Calculated properties

| crystal | space group | system | functional | remark | result | expt. |
|---|---|---|---|---|---|---|
| TaMoC2 (11-20) surface | P-6m2 | 7.4 Å thick | r²SCAN | - | γ_surf 3.09 J/m2 | - |
| CaMg9FeCo | P-6m2 | - | MACE-MPA-0 (machine-learned potential) | - | atomic volume 21.5 Å^3/atom | - |
| TaNb2AsP2 | Cm | - | PBEsol | - | average distance from Nb to its 6 nearest neighbors 2.546 Å; average distance from Ta to its 6 nearest neighbors 2.555 Å | - |
| hcp Cu (0001) surface | - | 12.5 Å thick | PBEsol | - | WF 4.98 eV | Cu (phase not stated): work function 4.65 eV (clean surface in vacuum) |
| Li6LaYBi4 | P2/m | neutral Li interstitial, 24-atom cell | PBE | - | greatest distance moved by any host atom 0.449 Å | - |
| Mn2Fe3Ni7 | Fmmm | Ag substituting for Ni (next to 4 Fe, 4 Mn and 4 Ni), 4.76% Ag | r²SCAN | - | lattice parameter a 5.232 Å; lattice parameter b 6.835 Å; lattice parameter c 15.71 Å; avg. dopant–NN distance (12 neighbors) 2.631 Å; ΔV_atom/V_atom 1.806 % | - |
| NbSnS2 | P6_3/mmc | P substitutional on S, sublattice concentration 1/16 | r²SCAN | doubtful | density of states N(E) averaged over approximately E_F ± 0.4 eV 0.365 states/eV per atom | - |
| MoGe2 (001) surface | Pnma | 12.8 Å thick | LDA | doubtful: it includes the strain energy of another functional's geometry | γ_surf 2.59 J/m2 | - |
| vacancy-ordered double perovskite Cs2TeI6 (111) surface | - | 20.1 Å thick | r²SCAN | - | mean NN distance 3.217 Å; geometric slab thickness excluding atomic radii 17.18 Å; shortest nearest-neighbor distance 2.947 Å | - |
| wurtzite AlP | - | - | PBE0@PBE | - | computed E_g^dir 3.884 eV | AlP (zincblende, F-43m): smallest direct gap 3.62 eV (298 K) |
| InAlZnO4 | Cm | - | PBE | - | m_h* (harmonic average over directions) 2.455 m₀ | - |
| InAlCTe | R3m | - | PBE | - | computed band gap E_g 0.00 eV | - |
| ordered Cd0.2Zn0.8S | Cm | neutral missing Zn atom (site 1 of 4), 30-atom simulation cell | vdW-DF-cx | doubtful: the moment doesn't fit the electron count, so bands are partly filled on this k-mesh | computed max. energy gap near E_F 1.598 eV; computed gap between the highest occupied and lowest unoccupied levels 0.000 eV | Cd0.2Zn0.8S (alloy, F-43m): band gap 3.25 eV (film, 190 nm, optical absorption) |
| Sr2H3NO6 | P-62m | - | PBE | - | direction-averaged optical dielectric constant 2.801 | - |
| Ga2NAs | Cm | neutral missing N atom (site 1 of 4), 32-atom simulation cell | r²SCAN | - | density of states N(E) averaged over approximately E_F ± 0.4 eV 0.098 states/eV per atom | - |
| ZrN | P63/mmc | (10-10) surface, 5.5 Å film | PBEsol | - | WF 3.87 eV | ZrN (Fm-3m): work function 3.9 eV |